Calculated properties

GaZnAg [F-43m, No. 216]; DFT-r2SCAN; net magnetic moment μ 0.00 μ_B/atom
Gd3AlO6 [Cmc21], compare: mixture; RPBE; V_0 (RPBE) 14.30 Å^3/atom; formation energy computed using the RPBE functional -3.181 eV per atom; RPBE max. site moment 6.81 μB
LiMo6S8 [R-3], (10-11) surface; DFT-r2SCAN; surface energy γ 0.43 J/m^2
Co4LaB(10-12) surface [P6/mmm, No. 191]; DFT-r2SCAN; surface energy γ 1.80 J/m^2
Ag3SF [R3], (11-20) surface; DFT-r2SCAN; surface energy γ 0.23 J/m^2
TiNb2 [C2/m], dilute Ni solute; DFT-r2SCAN; enthalpy of solution of Ni -0.47 eV; enthalpy of solution of Ni at saturation 0.37 eV; relaxation volume of the Ni solute -8.7 Å³
V3Ca5O12 [Pnma, No. 62]; DFT-HSE06; theoretical E_g 0.62 eV
SnIrZr [P-62m, No. 189]; DFT-r2SCAN; average volume per atom 19.3 Å^3/atom; vs measured: volume = 18.88 Å³/atom (diffraction)
Sn5AlMn6Zr [P-6m2, No. 187]; DFT-r2SCAN; average volume per atom 18.1 Å^3/atom
magnesium metagermanate ilmenite; DFT-r2SCAN; electronic contribution to the dielectric constant from r2SCAN 3.43
Be4CdTe5 [I-4m2, No. 119], K_Cd center; r2SCAN+rVV10, against HSE06's band edges; acceptor level position above E_v 0.52 eV; ionization energy of the deepest defect level, measured from the nearer band edge 0.52 eV
GaFe3Si2 [P6/mmm, No. 191]; DFT-r2SCAN; E_form -0.21 eV per atom